DFT results

1. WGeSi in P4/nmm: GGA-PBE volume per atom 15 Å³ per atom
2. β-cristobalite SiO2 in I-42d: rev-vdW-DF2 volume per atom 15 Å³ per atom; vs measured: SiO2 (P3121): volume 12.62 Å³/atom (diffraction)